At the vdW-DF2 level, Ba2MgP2 (space group Ibam) shows a calculated maximum bandgap in the neighbourhood of the Fermi energy of 0.848 eV and a calculated ε(lowest unoccupied) − ε(highest occupied) of 0.848 eV.
At the LC-ωPBE level, an Ag(Nb) center in monoclinic wolframite scandium niobate (1 out of 4) (remark: doubtful) shows a calculated maximum bandgap in the neighbourhood of the Fermi energy of 7.328 eV. Experiment gives undoped ScNbO4 (monoclinic wolframite-type, P2/c) a band gap of 4.8 eV (powder, UV-vis diffuse reflectance).
According to GW (G0W0 from r²SCAN), a Rh(Ga) center in digallium pentatelluride (Ga2Te5) (space group I4/m) (1 out of 8) has a calculated maximum bandgap in the neighbourhood of the Fermi energy of 1.094 eV and a calculated ε(lowest unoccupied) − ε(highest occupied) of 1.094 eV. Experiment gives Ga2Te5 (I4/m) a smallest direct gap of 1.36 eV (film, optical absorption corrected for scattering).
According to DFT (PBEsol), a Zn(Al) center (site 5 of 5) in ordered AlP0.8Sb0.2 (space group Cm) (1 out of 25) (remark: doubtful) has a calculated maximum bandgap in the neighbourhood of the Fermi energy of 0.391 eV.
At the TM level, a Pt(V) center in zircon-type bismuth vanadate (1 out of 6) shows a calculated maximum bandgap in the neighbourhood of the Fermi energy of 0.693 eV and a calculated ε(lowest unoccupied) − ε(highest occupied) of 0.100 eV.
At the DD-r²SCANH level, Zn2TiO4 (space group P4322) shows a calculated maximum bandgap in the neighbourhood of the Fermi energy of 4.579 eV and a calculated ε(lowest unoccupied) − ε(highest occupied) of 4.579 eV. In the lab, Zn2TiO4 (cubic inverse spinel, Fd-3m) shows an optical gap of 3.44 eV (direct Tauc plot, phase assigned within multiphase powder, diffuse reflectance Tauc plot).
According to AM05, a Br(Se) center in MgCd3SeTe3 (space group Amm2) (1 out of 4) has a calculated maximum bandgap in the neighbourhood of the Fermi energy of 0.793 eV and a calculated ε(lowest unoccupied) − ε(highest occupied) of 0.000 eV.
According to HSE06 hybrid DFT, a P(O) center (5-fold site) in Ba2LaNbO6 (space group C2/m) (1 out of 24) has a calculated maximum bandgap in the neighbourhood of the Fermi energy of 1.522 eV, a calculated ε(lowest unoccupied) − ε(highest occupied) of 1.410 eV, a net spin magnetic moment per cell of 1 μB and a maximum local spin moment of 0.506 μB.
According to HSE06 hybrid DFT, Y3Sc2GaN6 (space group Cm) has a calculated maximum bandgap in the neighbourhood of the Fermi energy of 1.718 eV and a calculated ε(lowest unoccupied) − ε(highest occupied) of 1.718 eV.
According to DSH, a Cu(Be) center in BeZn2S3 (space group Imm2) (1 out of 5) (remark: doubtful) has a calculated maximum bandgap in the neighbourhood of the Fermi energy of 3.583 eV.
According to GFN1-xTB (tight binding), WMoS2Se2 (space group Pmn21) (remark: doubtful: it relaxed to a cell whose proportions differ from the given one's by over 8%) has a calculated maximum bandgap in the neighbourhood of the Fermi energy of 1.143 eV and a calculated ε(lowest unoccupied) − ε(highest occupied) of 1.143 eV. In experiments on WMoS2Se2 (alloy, P63/mmc), the optical gap is 1.74 eV (nanostructure, UV-Vis absorbance).
At the GW (G0W0 from r²SCAN) level, Se substituting for Ti in BaTiO3 (space group Amm2) (1 in 6) (remark: doubtful: the cells may differ in a second way, such as a distortion that only some of them made, so their differences needn't come from the stated change) shows a calculated maximum bandgap in the neighbourhood of the Fermi energy of 4.227 eV and a calculated ε(lowest unoccupied) − ε(highest occupied) of 4.227 eV. When undoped BaTiO3 (tetragonal, P4mm) is measured, the band gap is 3.2 eV (approximate).
At the DFT (PBEsol) level, Zn substituting for Mg in MgAl2O4 spinel (space group Fd-3m) (1 in 8) shows a calculated maximum bandgap in the neighbourhood of the Fermi energy of 4.971 eV and a calculated ε(lowest unoccupied) − ε(highest occupied) of 4.971 eV.
According to DD-r²SCANH, an As(Pb) center (site 1 of 2) in red lead (Pb3O4) (space group Pbam) (1 out of 12) (remark: doubtful: a missing or small moment may come from starting with too little spin, or none) has a calculated maximum bandgap in the neighbourhood of the Fermi energy of 0.717 eV, a calculated ε(lowest unoccupied) − ε(highest occupied) of 0.000 eV, a net spin magnetic moment per cell of 0.000 μB and a maximum local spin moment of 0.000 μB. As measured, undoped Pb3O4 (red lead, P42/mbc) has a band gap of 2.25 eV.
According to DD-r²SCANH+SOC, Se substituting for Hg in Cu2HgSiS4 (space group Pmn21) (1 in 4) has a calculated maximum bandgap in the neighbourhood of the Fermi energy of 0.991 eV and a calculated ε(lowest unoccupied) − ε(highest occupied) of 0.438 eV.
According to HSE06 hybrid DFT, V substituting for Sn in Sr2SnO4 (space group Cmce) (1 in 4) has a calculated maximum bandgap in the neighbourhood of the Fermi energy of 3.161 eV, a calculated ε(lowest unoccupied) − ε(highest occupied) of 3.161 eV, a net spin magnetic moment per cell of 1 μB and a maximum local spin moment of 0.849 μB. Experimentally, undoped Sr2SnO4 (Cmce) has an optical gap of 4.6 eV (roughly, at an unstated temperature, by optical absorption).
According to HSE06 hybrid DFT, Fr5RbH2Cl4 (space group Cm) (middle pair) has a calculated maximum bandgap in the neighbourhood of the Fermi energy of 3.666 eV and a calculated ε(lowest unoccupied) − ε(highest occupied) of 3.666 eV.
According to HSE06 hybrid DFT, an Ir(Ni) center in Ba3NiO4 (space group R-3c) (1 out of 4) (remark: doubtful) has a calculated maximum bandgap in the neighbourhood of the Fermi energy of 1.163 eV.
According to DFT (PBEsol), a Ce(Nb) center (site 2 of 2) in bismuth niobate (BiNbO4) (space group P-1) (1 out of 4) has a calculated maximum bandgap in the neighbourhood of the Fermi energy of 0.986 eV and a calculated ε(lowest unoccupied) − ε(highest occupied) of 0.000 eV. As measured, undoped BiNbO4 (P-1) has a band gap of 3.36 eV (powder, diffuse reflectance).
At the HSE06+D3(BJ) level, a neutral Hf(i) center in HfZrSSe3 (space group P2/m) (supercell of 24 atoms) shows a calculated maximum bandgap in the neighbourhood of the Fermi energy of 0.204 eV and a calculated ε(lowest unoccupied) − ε(highest occupied) of 0.000 eV.
At the CAM-B3LYP level, a Fe(Si) center in chalcopyrite zinc silicon arsenide (1 out of 8) (remark: doubtful: the run may have ended in a false, metastable or unconverged electronic or spin state) shows a calculated maximum bandgap in the neighbourhood of the Fermi energy of 0.909 eV and a calculated ε(lowest unoccupied) − ε(highest occupied) of 0.000 eV. In experiments on undoped ZnSiAs2 (chalcopyrite, I-42d), the band gap is 1.7 eV (300 K, direct).
At the HSE06 hybrid DFT level, a Br(Cl) center in a sheet of SbSeCl (1 out of 12) shows a calculated maximum bandgap in the neighbourhood of the Fermi energy of 1.928 eV and a calculated ε(lowest unoccupied) − ε(highest occupied) of 1.928 eV.
At the HSE06 hybrid DFT level, a B(Si) center in Cu2MnSiSe4 (space group I-42m) (1 out of 4) shows a calculated maximum bandgap in the neighbourhood of the Fermi energy of 1.641 eV, a calculated ε(lowest unoccupied) − ε(highest occupied) of 0.000 eV, a net spin magnetic moment per cell of 19 μB and a maximum local spin moment of 4.466 μB.
According to HSE06+D3(BJ), Bi substituting for Sb in SbSe2 (space group C2/m) (1 in 12) has a calculated maximum bandgap in the neighbourhood of the Fermi energy of 1.234 eV and a calculated ε(lowest unoccupied) − ε(highest occupied) of 1.234 eV.
At the AK13 level, a neutral V(S) center in AgAsS (space group Pnma) (supercell of 48 atoms) shows a calculated maximum bandgap in the neighbourhood of the Fermi energy of 0.745 eV and a calculated ε(lowest unoccupied) − ε(highest occupied) of 0.745 eV.
According to HSE06 hybrid DFT, Lu2MnSe4 (space group I41/amd) has a calculated maximum bandgap in the neighbourhood of the Fermi energy of 1.553 eV, a calculated ε(lowest unoccupied) − ε(highest occupied) of 1.553 eV and a maximum local spin moment of 4.502 μB.
At the HSE06 hybrid DFT level, a neutral V(Ti) center in Ba3Ti2SnO9 (space group P-3m1) (supercell of 30 atoms) shows a calculated maximum bandgap in the neighbourhood of the Fermi energy of 1.748 eV, a calculated ε(lowest unoccupied) − ε(highest occupied) of 0.000 eV, a net spin magnetic moment per cell of 4 μB and a maximum local spin moment of 0.689 μB.
According to r²SCAN+rVV10, a neutral V(K) center in TlSe-type KInS2 (supercell of 32 atoms) has a calculated maximum bandgap in the neighbourhood of the Fermi energy of 2.755 eV and a calculated ε(lowest unoccupied) − ε(highest occupied) of 0.000 eV.
At the r2SCAN meta-GGA level, an In(Ge) center (site 4 of 6) in Ge5Si (space group C2) (1 out of 40) shows a calculated maximum bandgap in the neighbourhood of the Fermi energy of 0.617 eV and a calculated ε(lowest unoccupied) − ε(highest occupied) of 0.000 eV.
At the HSE06 hybrid DFT level, MgZn6O7 (space group Cm) shows a calculated maximum bandgap in the neighbourhood of the Fermi energy of 2.678 eV and a calculated ε(lowest unoccupied) − ε(highest occupied) of 2.678 eV.
At the SCAN+rVV10 level, In2Ga3Al3N8 (space group R3m) shows a calculated maximum bandgap in the neighbourhood of the Fermi energy of 1.928 eV and a calculated ε(lowest unoccupied) − ε(highest occupied) of 1.928 eV.
According to r²SCAN+rVV10, a neutral Mg-on-Si antisite (site 1 of 2) in MgSiO3 (space group Imm2) (30-atom cell) has a calculated maximum bandgap in the neighbourhood of the Fermi energy of 5.414 eV and a calculated ε(lowest unoccupied) − ε(highest occupied) of 0.000 eV. Experimentally, undoped MgSiO3 (enstatite, Pbca) has a band gap of 8.8 eV (300 K, normal-incidence specular reflectance).